Neutral antisite yttrium on the scandium sublattice in AlN₄ScY₂ (space group R3̄m) (32-atom supercell, referenced to the pure elements) was studied in MACE-MPA-0 (machine-learned potential), where its ΔEf equals 0.85 eV.
a (1 1 0)-oriented zinc-blende HgSe surface (space group F4̄3m) (t_film = 4.4 Å) was studied in DFT (PBE), where its calculated minimum direct band gap equals 1.112 eV. As measured, bulk HgSe (F-43m) has a band gap of 0.0 eV (zero-gap material).
Within DFT (PBE), C₃Hf₂Ta (space group Immm) is found to have a calculated band gap of 0.00 eV.
A slab model of the (0001) surface of Ge₂Ta (~11 Å thick) was studied in DFT (PBEsol), where its length of lattice vector a equals 4.944 angstrom, its lattice parameter b equals 8.562 angstrom, its average nearest-neighbor distance ⟨dNN⟩ equals 2.605 angstrom and its thickness d from the bottommost to the topmost atom equals 9.384 angstrom.
Within DFT (PBE), the (010) surface of Sn2Si3CGe4 (space group Imm2) (4.0 Å film) is found to have a surface formation energy of 0.66 J m-2.
Within GFN1-xTB (tight binding), Al₅AsGaP₅ (space group Pmm2) is found to have a V/N of 21.6 Å^3/atom.
ordered AgBr₀.₅Cl₀.₅ (space group P4/mmm) was studied in DFT (PBE), where its V/N equals 23.6 Å^3/atom.
FeHfSc₃Te₂Zr₂ (space group Pm) was studied in DFT (PBEsol) (remark: doubtful: it includes the strain energy of another functional's geometry), where its energy of mixing ΔE_mix (reference states: Sc₃Zr₃FeTe₂ and Sc₃Hf₃FeTe₂, both in space group Amm2) equals -8.791 meV per atom.
Oxygen replacing nitrogen (site 4 of 8) in Hf₅N₈NbZr₂ (space group Pm) (with 12.5% oxygen) was studied in DFT (PBEsol), where its length of lattice vector a equals 6.375 angstrom, its lattice parameter b equals 3.175 angstrom, its lattice parameter c equals 9.536 angstrom, its doped-site bond distance d_avg, averaged over the 6 nearest neighbours equals 2.328 angstrom and its relative change in volume per atom equals 0.242 %.
Within r2SCAN meta-GGA, chlorine replacing selenium (site 6 of 6) in Pt₃S₂Se₆Sn (space group P3m1) (with 16.7% chlorine) (remark: doubtful) is found to have a D(E) averaged from about 0.4 eV below to about 0.4 eV above EF of 0.300 states/eV per atom.
Within DFT-LDA, bismuth replacing titanium (site 2 of 2) in O₂Ti (space group Cmmm) (+3% biaxial strain in the (110) plane, 1/8 doping) (remark: doubtful) is found to have a cell spin magnetic moment of 0.428 Bohr magnetons and a max. atomic spin moment ms of 0.050 Bohr magnetons.
LuTe (space group P63/mmc) was studied in DFT (PBE), where its V/N equals 27.9 Å^3/atom. In experiments on LuTe (Fm-3m), the volume is 26.48 Å³/atom (diffraction).
InGaN2 (space group P-4m2) was studied in PW91 (remark: doubtful: it includes the strain energy of another functional's geometry), where its energy of mixing ΔE_mix (reference states: GaN and InN, both in space group F4̄3m) equals 48.36 meV per atom.
Within DFT (PBEsol), K2Na2AsCl (space group Pmn21) is found to have a polycrystalline shear modulus in the Voigt-Reuss-Hill approximation of 6.62 GPa, a Hill-averaged Young's modulus of 17.05 GPa, an ω_max(Γ) of the simulation cell of 195.0 cm⁻¹, a Poisson's ratio from the Hill-averaged bulk and shear moduli of 0.288, an aggregate compressional wave velocity VP of 3.178 km/s and a transverse elastic wave velocity in the polycrystal of 1.734 km/s.
Within DFT (PBEsol), PbF2 (space group Fm-3m) is found to have a polycrystalline shear modulus in the Voigt-Reuss-Hill approximation of 24.08 GPa, a Hill-averaged Young's modulus of 65.47 GPa, an elastic constant C11 of 113.2 GPa, an elastic constant C12 of 59.64 GPa, an elastic constant C44 of 22.44 GPa and a Poisson's ratio from the Hill-averaged bulk and shear moduli of 0.359. As measured, it has a shear modulus of 22.97 GPa (fluorite, single crystal, 300 K, Hill average of single-crystal constants, ultrasonic pulse), a Young's modulus of 60.6 GPa (β), a C11 of 88.8 GPa (fluorite, single crystal), a C12 of 47.1 GPa (at room temperature), a C44 of 24.54 GPa (fluorite, single crystal) and a Poisson's ratio of 0.33 (β).
rhombohedral GeTe was studied in PBE0@PBE, where its calculated band gap equals 1.14 eV. Experiment gives it an optical gap of 0.8 eV (crystalline, approximate absorption edge, probably Burstein-shifted above the true gap).
Within r2SCAN meta-GGA, a (112̄0)-oriented CGeSi₂ surface (space group P3m1) (t_film = 6.9 Å) is found to have a surface formation energy of 0.44 J m-2.
Within DFT (PBE), ordered Sn₀.₅Ge₀.₅O₂ (space group Cmmm) is found to have a compression modulus of 188 GPa.
Within DFT (PBEsol), L12-ordered Fe₃Pt is found to have a D(E) averaged from about 0.2 eV below to about 0.2 eV above EF of 1.089 states/eV per atom, a Fermi velocity averaged over the Fermi surface of 2.917 10⁵ m/s, a degree of spin polarisation around EF of -63.37 % and a max. atomic spin moment ms of 2.687 Bohr magnetons. In experiments on it, the ordered moment is 2.7 μB (for Fe).
Within DFT (PBEsol), a (0 1 0)-oriented ordered Hf₀.₅Ti₁.₅N surface (space group Amm2) (t_film = 3.5 Å) is found to have an average nearest-neighbor distance ⟨dNN⟩ of 2.038 angstrom, an extent of the slab's atomic coordinates along the surface normal of 2.562 angstrom and a shortest nearest-neighbor distance of 1.997 angstrom.
A slab model of the (001) surface of Si₂W (thickness ≈ 8 Å, As substituted for the outermost Si) was studied in DFT (PBE), where its average nearest-neighbor distance ⟨dNN⟩ equals 2.643 angstrom, its thickness d from the bottommost to the topmost atom equals 6.915 angstrom and its distance from a substituted site to the nearest host atom in the film equals 2.748 angstrom.
Neutral antisite nickel on the tin sublattice in AuCuNi₄Sn₂ (space group R3̄m) (32-atom supercell, referenced to the pure elements) was studied in r2SCAN meta-GGA, where its ΔEf equals 1.25 eV.
a (112̄0)-oriented hexagonal-diamond Ge surface (space group P6₃/mmc) (slab thickness 4.0 Å, H-passivated) was studied in PET-OMAD-S (machine-learned potential), where its E_surf with the bulk solid and H₂ molecules as reference states equals 0.316 J m-2.
Within BLYP, ordered Si₀.₅Ge₀.₂₅Sn₀.₂₅ (space group P4̄m2) is found to have a calculated largest energy gap near the Fermi level of 0.218 eV and a calculated electronic gap between occupied and empty levels of 0.218 eV.
Within r2SCAN+rVV10, SSb₄Se₃Te₂ (space group Cm) is found to have a V/N of 28.5 Å^3/atom.
Cd₆S₆Se₃TeZn₄ (space group P1) was studied in HSEsol, where its calculated band gap equals 1.93 eV.
Within SevenNet-0 (machine-learned potential), eta-AuSn₄ (space group Ccce) is found to have a V/N of 26.5 Å^3/atom. As measured, AuSn4 (Aea2) has a volume of 24.84 Å³/atom (diffraction).
Sc3In2GaN6 (space group R3) was studied in DFT (PBEsol), where its electron effective mass m* equals 0.20 m₀.
NiPtV (space group Imm2) was studied in DFT-LDA (remark: doubtful: it includes the strain energy of another functional's geometry), where its ΔHf equals -0.42 eV/atom.
a (112̄0)-oriented AuCuLi₄Sb₂ surface (space group R3m) (t_film = 6.8 Å) was studied in DFT-LDA, where its ionization potential (IP) equals 3.71 eV.
Within r2SCAN meta-GGA, the (100) surface of C54 TiSi2 (space group Fddd) (3.6 Å film) (remark: doubtful: it includes the strain energy of another functional's geometry) is found to have a surface formation energy of 1.97 J m-2.
Gallium replacing tin in AsKSn (space group P6₃mc) (substitution level 1/8) was studied in r2SCAN meta-GGA, where its cell spin magnetic moment equals 0.999 Bohr magnetons and its max. atomic spin moment ms equals 0.159 Bohr magnetons.